crystal & space group & system & method & result & measured \\
\hline
Ti$_{3}$S$_{4}$Te$_{2}$ & P3m1 & - & r2SCAN+D3(BJ) & density 4.481 g/cm³; mean distance to the nearest neighbour 2.491 Å; lattice constant a 3.515 Å; lattice constant c 18.26 Å; mean distance from the Ti site to its first shell of neighbours 2.415 Å & - \\
K4GaB3C4 & Imm2 & - & r2SCAN meta-GGA & density 3.235 g/cm³; mean distance to the nearest neighbour 2.101 Å; lattice constant a 2.964 Å; lattice constant b 20.03 Å; lattice constant c 5.302 Å; mean distance from B to its 3 nearest neighbours 1.695 Å & - \\
ordered Cd$_{0.5}$Zn$_{0.5}$O & P6$_{3}$/mmc & - & r2SCAN meta-GGA & density 5.752 g/cm³; mean distance to the nearest neighbour 1.889 Å; lattice constant a 3.466 Å; lattice constant c 11.64 Å; mean distance from the Zn site to its 2 nearest neighbours 1.747 Å & - \\
In$_{4}$NP$_{2}$Sb & P3m1 & - & r2SCAN meta-GGA & density 5.432 g/cm³; mean distance to the nearest neighbour 2.444 Å; lattice constant a 4.110 Å; lattice constant c 13.73 Å; mean distance from the In site to its first shell of neighbours 2.524 Å & - \\
TiSn$_{3}$S$_{5}$Se$_{3}$ & R3m & - & HSE06 hybrid DFT & density 4.609 g/cm³; mean distance to the nearest neighbour 2.532 Å; lattice constant a 7.477 Å; lattice constant c 17.89 Å; mean distance from the Ti site to its 6 nearest neighbours 2.525 Å & - \\
AgHg2BS4 & I-4 & - & r2SCAN meta-GGA & density 6.454 g/cm³; mean distance to the nearest neighbour 2.175 Å; lattice constant a 5.520 Å; lattice constant c 10.95 Å; mean distance from the S site to its first shell of neighbours 1.940 Å & - \\
ordered Pd$_{5}$Zn$_{0.5}$Cd$_{0.5}$ & C2/m & - & r2SCAN meta-GGA & density 11.39 g/cm³; mean distance to the nearest neighbour 2.726 Å; lattice constant a 9.181 Å; lattice constant b 8.313 Å; lattice constant c 4.813 Å; β of the conventional cell 99.61 ° & - \\
potassium tantalum selenide KTaSe$_{2}$ & P$\bar{6}$m2 & - & r2SCAN meta-GGA & density 6.928 g/cm³; mean distance to the nearest neighbour 2.772 Å; lattice constant a 3.599 Å; lattice constant c 8.075 Å; mean distance from the K site to its 6 nearest neighbours 3.191 Å & - \\
calcium zinc germanide CaZn$_{3}$Ge & P4mm & - & r2SCAN meta-GGA & density 5.532 g/cm³; mean distance to the nearest neighbour 2.638 Å; lattice constant a 4.090 Å; lattice constant c 5.542 Å; mean distance from the Zn site to its first shell of neighbours 2.708 Å & - \\
ordered Zn$_{0.5}$Cd$_{0.5}$Te & P$\bar{4}$m2 & - & r2SCAN meta-GGA & density 5.655 g/cm³; mean distance to the nearest neighbour 2.708 Å; mean distance from Cd to its 4 nearest neighbours 2.821 Å; mean distance from Zn to its 4 nearest neighbours 2.670 Å & - \\
C3Si & Pmma & - & r2SCAN meta-GGA & density 3.318 g/cm³; mean distance to the nearest neighbour 1.693 Å; lattice constant a 2.804 Å; lattice constant b 2.816 Å; lattice constant c 8.127 Å; mean distance from the C site to its 4 nearest neighbours 1.709 Å & - \\
half-Heusler LiMgP & - & - & r2SCAN meta-GGA & density 1.936 g/cm³; mean distance to the nearest neighbour 2.588 Å; lattice constant a 5.977 Å; mean distance from P to its 8 nearest neighbours 2.588 Å & a = 5.998 Å (cubic MgAgAs type (C1b, half-Heusler), 300 K, neutron powder diffraction) \\
ordered Mg$_{0.5}$Cd$_{0.5}$SiSb$_{0.5}$P$_{1.5}$ & P1 & - & r2SCAN meta-GGA & density 3.674 g/cm³; mean distance to the nearest neighbour 2.368 Å; lattice constant a 5.810 Å; lattice constant b 5.936 Å; lattice constant c 6.687 Å; mean distance from P to its 4 nearest neighbours 2.424 Å & - \\
scandium copper silicide Sc$_{2}$CuSi$_{2}$ & P4/mbm & - & r2SCAN meta-GGA & density 4.209 g/cm³; mean distance to the nearest neighbour 2.529 Å; lattice constant a 6.351 Å; lattice constant c 4.102 Å; mean distance from the Cu site to its 4 nearest neighbours 2.481 Å & - \\
CrBr$_{2}$Cl & P1 & - & r2SCAN+rVV10 & density 4.075 g/cm³; mean distance to the nearest neighbour 2.428 Å; lattice constant a 6.164 Å; lattice constant b 6.223 Å; lattice constant c 7.020 Å; mean distance from the Cr site to its 6 nearest neighbours 2.452 Å & - \\
lithium nitride LiN$_{3}$ & R$\bar{3}$m & - & HSE06 hybrid DFT & density 1.815 g/cm³; mean distance to the nearest neighbour 1.442 Å; lattice constant a 3.297 Å; lattice constant c 14.28 Å; mean distance from the Li site to its 6 nearest neighbours 2.255 Å & LiN3 (monoclinic, C2/m): density 1.83 g/cm³ \\
ordered ZnS$_{0.25}$Te$_{0.75}$ & C2/m & - & r2SCAN meta-GGA & density 6.372 g/cm³; mean distance to the nearest neighbour 2.633 Å; lattice constant a 13.36 Å; lattice constant b 3.937 Å; lattice constant c 6.815 Å; β of the conventional cell 100.3 ° & - \\
In4NP2Bi & P3m1 & - & r2SCAN meta-GGA & density 6.022 g/cm³; mean distance to the nearest neighbour 2.452 Å; lattice constant a 4.115 Å; lattice constant c 13.99 Å; mean distance from the Bi site to its 4 nearest neighbours 2.854 Å & - \\
Pt & P6$_{3}$/mmc & - & r2SCAN meta-GGA & density 21.12 g/cm³; mean distance to the nearest neighbour 2.761 Å; lattice constant a 2.761 Å; lattice constant c 9.294 Å; shortest distance from Pt to another atom 2.761 Å & Pt (cubic, Fm-3m): density 21.5 g/cm³ (298 K) \\
NaH$_{2}$N & P2$_{1}$/m & - & DFT (PBEsol) & density 1.722 g/cm³; mean distance to the nearest neighbour 1.381 Å; lattice constant a 3.954 Å; lattice constant b 3.326 Å; lattice constant c 5.720 Å; β of the conventional cell 90.23 ° & NaH2N (Fddd): density 1.39 g/cm³ (298 K) \\
Al$_{6}$PAs$_{4}$Sb & Pmm2 & - & r2SCAN meta-GGA & density 3.623 g/cm³; mean distance to the nearest neighbour 2.464 Å; lattice constant a 4.050 Å; lattice constant b 4.050 Å; lattice constant c 17.16 Å; mean distance from the Al site to its 4 nearest neighbours 2.481 Å & - \\
Sc$_{4}$S$_{7}$O & Cm & - & r2SCAN meta-GGA & density 3.116 g/cm³; mean distance to the nearest neighbour 2.301 Å; lattice constant a 15.95 Å; lattice constant b 3.828 Å; lattice constant c 8.419 Å; β of the conventional cell 119.4 ° & - \\
intermetallic Ni$_{2}$CuIn & P4/mmm & - & r2SCAN meta-GGA & density 9.478 g/cm³; mean distance to the nearest neighbour 2.606 Å; lattice constant a 3.825 Å; lattice constant c 3.541 Å; mean distance from the Ni site to its 12 nearest neighbours 2.639 Å & - \\
BaCu2SiSe2Te2 & C2 & - & HSE06 hybrid DFT & density 5.264 g/cm³; mean distance to the nearest neighbour 2.522 Å; lattice constant a 9.525 Å; lattice constant b 8.933 Å; lattice constant c 6.534 Å; β of the conventional cell 126.8 ° & - \\
ordered Cs$_{0.5}$Rb$_{0.5}$VN$_{2}$ & F$\bar{4}$3m & - & r2SCAN meta-GGA & density 4.407 g/cm³; mean distance to the nearest neighbour 2.201 Å; lattice constant a 8.277 Å; mean distance from Rb to its 20 nearest neighbours 3.492 Å; mean distance from Cs to its 20 nearest neighbours 3.493 Å & - \\
tantalum tungsten niobium carbide Ta$_{2}$WNbC$_{4}$ & Cmmm & - & r2SCAN meta-GGA & density 13.02 g/cm³; mean distance to the nearest neighbour 2.210 Å; lattice constant a 6.274 Å; lattice constant b 8.891 Å; lattice constant c 3.139 Å; mean distance from the Nb site to its 6 nearest neighbours 2.241 Å & - \\
Al2 As1 Ga1 In1 N3 & Cm, monoclinic & - & r2SCAN meta-GGA & density 5.195 g/cm³; mean distance to the nearest neighbour 2.018 Å; lattice constant a 6.855 Å; lattice constant b 7.039 Å; lattice constant c 5.755 Å; β of the conventional cell 125.1 ° & - \\
KIO$_{3}$ & Pmn2$_{1}$ & - & r2SCAN meta-GGA & density 3.994 g/cm³; mean distance to the nearest neighbour 2.045 Å; lattice constant a 6.240 Å; lattice constant b 4.448 Å; lattice constant c 6.411 Å; mean distance from K to its 12 nearest neighbours 3.189 Å & KIO3 (P1): density 3.89 g/cm³ (298 K) \\
Ca$_{2}$HgNAs & P4/mmm & - & DFT (PBEsol) & density 6.181 g/cm³; mean distance to the nearest neighbour 2.470 Å; lattice constant a 4.787 Å; lattice constant c 4.333 Å; mean distance from the As site to its 12 nearest neighbours 3.281 Å & - \\
zirconium tin oxide ZrSnO$_{4}$ & P2$_{1}$/c & - & r2SCAN meta-GGA & density 6.064 g/cm³; mean distance to the nearest neighbour 2.067 Å; lattice constant a 5.809 Å; lattice constant b 4.812 Å; lattice constant c 5.786 Å; β of the conventional cell 112.0 ° & - \\
ordered AlP$_{0.5}$As$_{0.25}$Sb$_{0.25}$ & I$\bar{4}$2m & - & r2SCAN meta-GGA & density 3.291 g/cm³; mean distance to the nearest neighbour 2.441 Å; lattice constant a 5.699 Å; lattice constant c 11.39 Å; mean distance from the Al site to its 4 nearest neighbours 2.470 Å & - \\
In & P6$_{3}$/mmc & started as P63/mmc & r2SCAN meta-GGA & density 7.227 g/cm³; mean distance to the nearest neighbour 3.333 Å; lattice constant a 3.333 Å; lattice constant c 10.96 Å; shortest distance from In to another atom 3.333 Å & In (I4/mmm): density 7.362 g/cm³ (293 K) \\